Calculated properties

tetragonal Mo4ReSi3 in I4/mcm, (211)-oriented surface by DFT (r2SCAN) -> work function 4.65 eV
monoclinic ordered LiIn0.125Ga0.875Te2 in P2 by r²SCAN+rVV10 -> magnetic moment 0.00 μB per atom
orthorhombic Tl2Nb2O7 in Imma by SCAN -> density 7.82 g/cm³
cubic ErHg2In in Fm-3m by DFT (r2SCAN) -> bulk modulus 71 GPa
trigonal silicon carbide in P-3m1 by DD-RSH-CAM -> calculated excess of the least direct gap over the band gap by DD-RSH-CAM 1.63 eV
monoclinic Ca5Si2N6 in C2/m by DFT-PBEsol -> volume 13.9 Å³ per atom; vs measured: volume = 14.34 Å³/atom (293 K, diffraction)
hexagonal Zr2NbCdB4 in P-6m2 by DFT (r2SCAN) -> formation energy -0.73 eV per atom
KBaBiTeO6 in R3 by hybrid DFT (HSE06) -> calculated band gap 2.49 eV
cubic Ta3Zn3N in Fd-3m, (331)-oriented surface by DFT (r2SCAN) -> surface energy 2.45 J/m²
rhombohedral Zr2Ru3Sb2 in R3m by r²SCAN with the gap of HSE06, with independent particles -> film's extinction coefficient k at 365 nm 2.73, film's refractive index n at 365 nm 4.01
monoclinic YSiHBrF3 in P2/m by hybrid DFT (HSE06) -> calculated least direct gap 3.20 eV, calculated band gap with spin-orbit coupling 3.20 eV
ScB3 in P6/mmm by DFT (r2SCAN) -> bulk modulus 160 GPa
hexagonal ScMo3B8 in P6/mmm by DFT (r2SCAN) -> volume 8.9 Å³ per atom
Na2NiHfO4 in C2/c by r²SCAN+U -> density 6.37 g/cm³, energy above competing phases 23 meV/atom
triclinic Fe2CoAs2P4 in P-1, gap: HSE06 by Meep, on r²SCAN with the gap of HSE06 -> mask's difference in best focus between two pitches 6.0 nm, contrast of the mask's dense lines 92.3 %
CuHg2GaTe4 in P-42m, (110) surface by r²SCAN+rVV10 -> surface energy 0.36 J/m²
ZrNb3 in Fm-3m by DFT (r2SCAN) -> shear modulus 18 GPa, Young's modulus 52 GPa; vs measured: Nb0.75Zr0.25 (alloy): Young's modulus = 77.2 GPa (polycrystal, 77 K, 0.25 mm wire)
TiNb2Cu in P4/nmm by DFT (r2SCAN) -> density 7.65 g/cm³, energy above competing phases 31 meV/atom, cohesive energy 5.40 eV/atom, states at Fermi level 1.24 per eV per atom
LiCu2Bi8Sb in P-3m1 by r²SCAN+rVV10 -> formation energy -0.04 eV per atom
hexagonal Ti4GeB2N2 in P-6m2, (10-13)-oriented surface by DFT (r2SCAN) -> surface energy 2.09 J/m²
tetragonal Ag2Au3 in P4/m, (001)-oriented surface by DFT (r2SCAN) -> surface energy 1.06 J/m²
Pb3AuSbS5 in Cm by rev-vdW-DF2 -> magnetic moment 0.00 μB per atom
hexagonal GaAl6Sb7 in P6_3 by DFT (r2SCAN) -> bulk modulus 55 GPa
WN2 in P-6m2 by G₀W₀@r²SCAN (with r²SCAN's spin-orbit coupling added) -> calculated least direct gap by G0W0 with spin-orbit coupling 1.59 eV, calculated excess of the least direct gap over the band gap by G0W0 with spin-orbit coupling 0.27 eV
orthorhombic YTcRu in Imma by DFT (r2SCAN) -> shear modulus 35 GPa, Young's modulus 99 GPa
tetragonal Tb2O(SeO3)2 in P4_2/ncm by hybrid DFT (HSE06) (remark: 4f levels left out) -> calculated least direct gap 4.62 eV
hexagonal TiNbN2 in P6_3/mmc by DFT (r2SCAN) -> volume 10.1 Å³ per atom
hexagonal ScNiIn in P-62m, (20-21)-oriented surface, spin-paired calculation by DFT (LDA) -> surface energy 1.56 J/m²
trigonal Cu2ScGaO4 in P-3m1 by r²SCAN+U -> calculated least direct gap 2.60 eV
Sc5Si2S3 in Cmmm by DFT (r2SCAN) -> calculated band gap 0.00 eV
trigonal PbGe2Te3 in P3m1 by r²SCAN+rVV10 -> bulk modulus 37 GPa
trigonal Ag2TeCl6 in P-31m by hybrid DFT (HSE06) -> calculated band gap 2.33 eV